LaRu12B6 (R-3m) by SevenNet-0 (machine-learned potential) => elastic stiffness constant C44 49.93 GPa, Voigt-Reuss-Hill Poisson ratio ν_VRH 0.390, isotropic aggregate V_P 5.211 km/s, transverse acoustic velocity v_T in polycrystalline form 2.216 km/s, Debye temperature (elastic) 319.5 K
ScTi4Al5 (P4/mmm) by PET-OMat-S (machine-learned potential) => elastic stiffness constant C44 104.0 GPa, Voigt-Reuss-Hill Poisson ratio ν_VRH 0.261, isotropic aggregate V_P 7.004 km/s, transverse acoustic velocity v_T in polycrystalline form 3.986 km/s, Debye temperature (elastic) 515.2 K
LiNbO3-type LiTaO3 by MACE-MPA-0 (machine-learned potential) => elastic stiffness constant C44 86.94 GPa, Voigt-Reuss-Hill Poisson ratio ν_VRH 0.213, isotropic aggregate V_P 5.638 km/s, transverse acoustic velocity v_T in polycrystalline form 3.404 km/s, Debye temperature (elastic) 505.8 K [experiment: C44 96.8 GPa (trigonal, single crystal), Poisson's ratio 0.207 (trigonal, 298 K, Hill average of measured adiabatic single-crystal elastic constants), longitudinal speed of sound 6.2 km/s (single crystal), transverse speed of sound 3.6 km/s, Debye temperature 504 K (from elastic constants, tantalum-rich crystal)]
TlGaSSe (P63mc) by MACE-MPA-0+D3(BJ) (machine-learned potential) => elastic stiffness constant C44 6.34 GPa, Voigt-Reuss-Hill Poisson ratio ν_VRH 0.312
Nb2Rh2In (I4/mmm) by MACE-MPA-0 (machine-learned potential) => elastic stiffness constant C44 61.13 GPa, Voigt-Reuss-Hill Poisson ratio ν_VRH 0.372
Ba2Cu2CoO2Se2 (I4/mmm) by SevenNet-l3i5 (machine-learned potential) => elastic stiffness constant C44 24.54 GPa, Voigt-Reuss-Hill Poisson ratio ν_VRH 0.327, isotropic aggregate V_P 3.853 km/s, transverse acoustic velocity v_T in polycrystalline form 1.954 km/s, Debye temperature (elastic) 245.4 K
La2CrAlO6 (P4/mmm) by HSE06 (remark: not the ground state) => elastic stiffness constant C44 130.6 GPa, largest single-site spin moment (m_max) 2.488 Bohr magnetons, Voigt-Reuss-Hill Poisson ratio ν_VRH 0.236, isotropic aggregate V_P 7.592 km/s, transverse acoustic velocity v_T in polycrystalline form 4.464 km/s, Debye temperature (elastic) 659.2 K
Nb2Ir2GaBi (I-42d), on the lattice of Nb2Co2GaBi by MACE-MPA-0 (machine-learned potential) => elastic stiffness constant C44 51.48 GPa, Voigt-Reuss-Hill Poisson ratio ν_VRH 0.430, isotropic aggregate V_P 5.527 km/s, transverse acoustic velocity v_T in polycrystalline form 1.934 km/s, Debye temperature (elastic) 253.1 K
ordered In0.8Ga0.2As (I-4), on the lattice of In4GaP5 by PET-OMat-S (machine-learned potential) => elastic stiffness constant C44 34.76 GPa, Voigt-Reuss-Hill Poisson ratio ν_VRH 0.369, isotropic aggregate V_P 4.470 km/s, transverse acoustic velocity v_T in polycrystalline form 2.033 km/s, Debye temperature (elastic) 232.8 K
Ti2Si2CrC5 (P3m1) by PET-OMat-S (machine-learned potential) => elastic stiffness constant C44 43.88 GPa, Voigt-Reuss-Hill Poisson ratio ν_VRH 0.320, isotropic aggregate V_P 8.408 km/s, transverse acoustic velocity v_T in polycrystalline form 4.324 km/s, Debye temperature (elastic) 634.2 K
Pt2RhCo4Ni (P4/mmm) by MACE-MPA-0 (machine-learned potential) => elastic stiffness constant C44 133.1 GPa, Voigt-Reuss-Hill Poisson ratio ν_VRH 0.284, isotropic aggregate V_P 5.377 km/s, transverse acoustic velocity v_T in polycrystalline form 2.951 km/s, Debye temperature (elastic) 418.7 K
TaP (I41md) by PET-OMat-S (machine-learned potential) => elastic stiffness constant C44 117.0 GPa, Voigt-Reuss-Hill Poisson ratio ν_VRH 0.263, isotropic aggregate V_P 5.732 km/s, transverse acoustic velocity v_T in polycrystalline form 3.249 km/s, Debye temperature (elastic) 427.4 K
NbPt3 (Pm-3m), on the lattice of NbIr3 by r2SCAN => elastic stiffness constant C44 116.8 GPa, Voigt-Reuss-Hill Poisson ratio ν_VRH 0.367, isotropic aggregate V_P 5.079 km/s, transverse acoustic velocity v_T in polycrystalline form 2.326 km/s, Debye temperature (elastic) 317.7 K
Ta2Co2Ag (P4/mbm) by PET-OMat-S (machine-learned potential) => elastic stiffness constant C44 80.73 GPa, Voigt-Reuss-Hill Poisson ratio ν_VRH 0.331, isotropic aggregate V_P 4.638 km/s, transverse acoustic velocity v_T in polycrystalline form 2.330 km/s, Debye temperature (elastic) 316.1 K
Ca2AlNbO6 (Fm-3m) by vdW-DF2 => elastic stiffness constant C44 98.88 GPa, Voigt-Reuss-Hill Poisson ratio ν_VRH 0.258, isotropic aggregate V_P 8.449 km/s, transverse acoustic velocity v_T in polycrystalline form 4.826 km/s, Debye temperature (elastic) 698.5 K
CrAu8 (I4/mmm) by MACE-MPA-0 (machine-learned potential) => elastic stiffness constant C44 33.70 GPa, Voigt-Reuss-Hill Poisson ratio ν_VRH 0.415, isotropic aggregate V_P 3.158 km/s, transverse acoustic velocity v_T in polycrystalline form 1.202 km/s, Debye temperature (elastic) 155.2 K
Ir3Si4 (R-3m) by MACE-MPA-0 (machine-learned potential) => elastic stiffness constant C44 98.65 GPa, Voigt-Reuss-Hill Poisson ratio ν_VRH 0.370, isotropic aggregate V_P 5.101 km/s, transverse acoustic velocity v_T in polycrystalline form 2.318 km/s, Debye temperature (elastic) 312.5 K
Pt2Pb5 (R-3m) by PET-OMAD-S (machine-learned potential) => elastic stiffness constant C44 18.53 GPa, Voigt-Reuss-Hill Poisson ratio ν_VRH 0.400, isotropic aggregate V_P 2.469 km/s, transverse acoustic velocity v_T in polycrystalline form 1.007 km/s, Debye temperature (elastic) 113.7 K
Zr6C (P-31m) by MACE-MPA-0 (machine-learned potential) => elastic stiffness constant C44 28.57 GPa, Voigt-Reuss-Hill Poisson ratio ν_VRH 0.348, isotropic aggregate V_P 4.665 km/s, transverse acoustic velocity v_T in polycrystalline form 2.253 km/s, Debye temperature (elastic) 273.9 K
Ga5Al3Te3Se5 (P3m1) by MACE-MPA-0+D3(BJ) (machine-learned potential) => elastic stiffness constant C44 12.61 GPa, Voigt-Reuss-Hill Poisson ratio ν_VRH 0.266
NiCuZn2Se4 (I-42m) by PET-OMat-S (machine-learned potential) => elastic stiffness constant C44 21.24 GPa, Voigt-Reuss-Hill Poisson ratio ν_VRH 0.376, isotropic aggregate V_P 3.880 km/s, transverse acoustic velocity v_T in polycrystalline form 1.730 km/s, Debye temperature (elastic) 208.0 K
KTlHg2Sb2 (P-3m1) by MACE-MPA-0+D3(BJ) (machine-learned potential) => elastic stiffness constant C44 13.61 GPa, Voigt-Reuss-Hill Poisson ratio ν_VRH 0.305, isotropic aggregate V_P 2.221 km/s, transverse acoustic velocity v_T in polycrystalline form 1.177 km/s, Debye temperature (elastic) 123.6 K
Cd2LaInSi (I4mm) by PET-MAD-S 1.6 (machine-learned potential) => elastic stiffness constant C44 24.63 GPa, Voigt-Reuss-Hill Poisson ratio ν_VRH 0.321, isotropic aggregate V_P 3.854 km/s, transverse acoustic velocity v_T in polycrystalline form 1.979 km/s, Debye temperature (elastic) 230.4 K
Mg3Sn2S2Te3 (R3m) by PET-OMat-S (machine-learned potential) => elastic stiffness constant C44 22.30 GPa, Voigt-Reuss-Hill Poisson ratio ν_VRH 0.327, isotropic aggregate V_P 3.833 km/s, transverse acoustic velocity v_T in polycrystalline form 1.942 km/s, Debye temperature (elastic) 219.8 K
Fe3Co4Mn3 (P3m1) by MACE-MPA-0 (machine-learned potential) => elastic stiffness constant C44 64.45 GPa, Voigt-Reuss-Hill Poisson ratio ν_VRH 0.265, isotropic aggregate V_P 5.366 km/s, transverse acoustic velocity v_T in polycrystalline form 3.036 km/s, Debye temperature (elastic) 458.0 K
Ga4AlInN6 (R3) by PET-OMat-S+D3(BJ) (machine-learned potential) => elastic stiffness constant C44 86.83 GPa, Voigt-Reuss-Hill Poisson ratio ν_VRH 0.253, hardness (Vickers, empirical estimate) 15.07 GPa, isotropic aggregate V_P 7.189 km/s, transverse acoustic velocity v_T in polycrystalline form 4.132 km/s, Debye temperature (elastic) 597.7 K
Cs2MgSnSe4 (I-42m) by PET-MAD-S 1.6 (machine-learned potential) => elastic stiffness constant C44 10.22 GPa, Voigt-Reuss-Hill Poisson ratio ν_VRH 0.254, isotropic aggregate V_P 2.892 km/s, transverse acoustic velocity v_T in polycrystalline form 1.661 km/s, Debye temperature (elastic) 170.5 K
Ni3In2 (P-3m1) by MACE-MPA-0 (machine-learned potential) => elastic stiffness constant C44 47.05 GPa, Voigt-Reuss-Hill Poisson ratio ν_VRH 0.393, isotropic aggregate V_P 3.991 km/s, transverse acoustic velocity v_T in polycrystalline form 1.673 km/s, Debye temperature (elastic) 223.6 K
VN (I41md) by r2SCAN => elastic stiffness constant C44 256.2 GPa, Voigt-Reuss-Hill Poisson ratio ν_VRH 0.181, isotropic aggregate V_P 10.82 km/s, transverse acoustic velocity v_T in polycrystalline form 6.750 km/s, Debye temperature (elastic) 1084 K [experiment: VN (Fm-3m): Poisson's ratio 0.256 (film, VRH average of measured elastic constants); VN (NaCl type, Fm-3m): Debye temperature 527 K (298 K, diffraction, X-ray Debye-Waller factors)]
Ni2Co4Al3 (P-3m1), on the lattice of Ti2Co4Al3 by PBEsol => elastic stiffness constant C44 34.11 GPa, largest single-site spin moment (m_max) 1.168 Bohr magnetons
Sc5C (R-3m) by MACE-MPA-0 (machine-learned potential) => elastic stiffness constant C44 26.26 GPa, Voigt-Reuss-Hill Poisson ratio ν_VRH 0.252, isotropic aggregate V_P 5.787 km/s, transverse acoustic velocity v_T in polycrystalline form 3.334 km/s, Debye temperature (elastic) 398.1 K
Ta2Ge (I4/mmm), on the lattice of Ta2Sn by PET-OMat-S (machine-learned potential) => elastic stiffness constant C44 55.65 GPa, Voigt-Reuss-Hill Poisson ratio ν_VRH 0.278, isotropic aggregate V_P 3.889 km/s, transverse acoustic velocity v_T in polycrystalline form 2.158 km/s, Debye temperature (elastic) 267.0 K